Computed values

CrB-type ScSi (Cmcm, no. 63), uniaxially strained by -2% along [010]
functional: PBEsol
remark: without LO-TO splitting
maximum zone-center phonon frequency (no LO-TO splitting): 405 cm⁻¹

cadmium tin zinc telluride CdSnZn2Te4 (C2/m, no. 12)
functional: r2SCAN
remark: without LO-TO splitting
maximum zone-center phonon frequency (no LO-TO splitting): 144 cm⁻¹

Zn4SeS2Te (Cm), +3.6% uniaxial strain along [100], other dimensions held
functional: PET-OMat-S (machine-learned potential)
remark: without LO-TO splitting
maximum zone-center phonon frequency (no LO-TO splitting): 259 cm⁻¹

MoIr2Al (P4/mmm), on the lattice of MoNi2Al
functional: MACE-MPA-0 (machine-learned potential)
remark: without LO-TO splitting
maximum zone-center phonon frequency (no LO-TO splitting): 464 cm⁻¹

potassium gold selenide KAuSe2 (P4/mbm, no. 127), biaxial ε∥ = -1%, (100) plane
functional: HSE06
remark: without LO-TO splitting
maximum zone-center phonon frequency (no LO-TO splitting): 236 cm⁻¹
expt.: unstrained KAuSe2 (P4/mbm): highest zone-centre phonon 231 cm⁻¹ (far-infrared absorption)

CoIr3Sb4Se4 (R3)
functional: PBEsol
remark: without LO-TO splitting
maximum zone-center phonon frequency (no LO-TO splitting): 259 cm⁻¹

HgCdSSe (P63mc, no. 186), cell parameters taken from HgZnSSe
functional: HSE06
remark: without LO-TO splitting
maximum zone-center phonon frequency (no LO-TO splitting): 325 cm⁻¹

CuAlO2 (I-42d)
functional: MACE-MPA-0 (machine-learned potential)
remark: without LO-TO splitting
maximum zone-center phonon frequency (no LO-TO splitting): 749 cm⁻¹
expt.: CuAlO2 (delafossite 3R, R-3m): highest zone-centre phonon 773 cm⁻¹ (powder, 300 K, Raman spectroscopy)

intermetallic NiAl (P63/mmc, no. 194)
functional: BEEF-vdW
remark: without LO-TO splitting
maximum zone-center phonon frequency (no LO-TO splitting): 303 cm⁻¹

calcium cadmium phosphide Ca3Cd2P4 (C2/m, no. 12)
functional: PBEsol
remark: without LO-TO splitting
maximum zone-center phonon frequency (no LO-TO splitting): 393 cm⁻¹

Cu3AsS4 (P-43m, no. 215), uniaxial strain ∥ [110]: +2%, transverse dimensions constant
functional: PET-OMat-S (machine-learned potential)
remark: without LO-TO splitting
maximum zone-center phonon frequency (no LO-TO splitting): 303 cm⁻¹

Ga4PSb3 (P3m1, no. 156), cell parameters taken from In4PSb3
functional: PBEsol
remark: without LO-TO splitting
maximum zone-center phonon frequency (no LO-TO splitting): 267 cm⁻¹

strontium zinc copper arsenide SrZnCu2As2 (P-3m1, no. 164)
functional: HSE06
remark: without LO-TO splitting
maximum zone-center phonon frequency (no LO-TO splitting): 181 cm⁻¹

intermetallic PtPdSn4 (P4/mmm, no. 123)
functional: r2SCAN
remark: without LO-TO splitting
maximum zone-center phonon frequency (no LO-TO splitting): 170 cm⁻¹

Mg2Zn3S4Te (R3m, no. 160)
functional: PBEsol
remark: without LO-TO splitting
maximum zone-center phonon frequency (no LO-TO splitting): 392 cm⁻¹

silver titanium chloride Ag2TiCl6 (R-3, no. 148)
functional: r2SCAN
remark: without LO-TO splitting
maximum zone-center phonon frequency (no LO-TO splitting): 320 cm⁻¹

L11 PtCu (R-3m, no. 166), biaxial ε∥ = +3%, (11-20) plane
functional: r2SCAN
remark: without LO-TO splitting
maximum zone-center phonon frequency (no LO-TO splitting): 203 cm⁻¹

intermetallic Ba4LiZn (P4/mmm, no. 123)
functional: HSE06
remark: without LO-TO splitting
maximum zone-center phonon frequency (no LO-TO splitting): 225 cm⁻¹

BaSr3H4N4 (Imm2)
functional: r2SCAN+D4
remark: without LO-TO splitting
maximum zone-center phonon frequency (no LO-TO splitting): 3278 cm⁻¹

yttrium cobalt germanide YCo2Ge2 (I4/mmm, no. 139), biaxial ε∥ = +1.5%, (001) plane
functional: r2SCAN
remark: without LO-TO splitting
maximum zone-center phonon frequency (no LO-TO splitting): 293 cm⁻¹

intermetallic Hf8Rh2AgAu (I4/mmm, no. 139), biaxial ε∥ = -2%, (110) plane
functional: r2SCAN
remark: without LO-TO splitting
maximum zone-center phonon frequency (no LO-TO splitting): 182 cm⁻¹

YSc5AlN7 (R3m), -3% uniaxial strain along [1-100]
functional: MACE-MPA-0 (machine-learned potential)
remark: without LO-TO splitting
maximum zone-center phonon frequency (no LO-TO splitting): 665 cm⁻¹

Pb3GeSn2 (P3m1)
functional: PBEsol
remark: without LO-TO splitting
maximum zone-center phonon frequency (no LO-TO splitting): 192 cm⁻¹

cadmium mercury sulfide CdHgS2 (Pmn21, no. 31)
functional: PBEsol
remark: without LO-TO splitting
maximum zone-center phonon frequency (no LO-TO splitting): 285 cm⁻¹